Crystal & Space group & System & experiment & Theory & Volume per atom [Å³/atom] \\
\hline
NiO$_{12}$W$_{3}$Zr & R$\bar{3}$, #148 & - & - & HSE06 hybrid DFT & 18.8 \\
O$_{3}$RaSn & P6$_{3}$/mmc, #194 & - & - & r2SCAN+rVV10 & 15.5 \\
GaInO$_{3}$ & Pna2$_{1}$, #33 & - & GaInO3 (P63/mmc): volume 11.42 Å³/atom (diffraction) & r2SCAN meta-GGA & 11.9 \\
BCNa & P$\bar{6}$m2, #187 & - & - & r2SCAN meta-GGA & 9.5 \\
Ni$_{15}$Si$_{7}$Zr$_{6}$ & R3m, #160 & no spin & - & r2SCAN meta-GGA & 13.1 \\
CeNi$_{4}$Si & Cmmm, #65 & - & - & r2SCAN meta-GGA & 13.5 \\
LaGa5Sn & P4/nmm & - & - & r2SCAN meta-GGA & 22.0 \\
PbSb2O6-type CaSb2O6 & P-31m & - & volume 13.27 Å³/atom (294 K, diffraction) & r2SCAN meta-GGA & 13.4 \\
N$_{4}$P$_{2}$Sn & Pna2$_{1}$, #33 & - & - & r2SCAN+rVV10 & 12.7 \\
Ba4IrPb12 & Im-3m & - & - & r2SCAN meta-GGA & 31.9 \\
NbO$_{4}$Rh & Pca2$_{1}$, #29 & - & - & r2SCAN meta-GGA & 11.1 \\
As$_{8}$BrGe$_{15}$Te$_{3}$ & Pm$\bar{3}$n, #223 & - & - & r2SCAN+rVV10 & 22.3 \\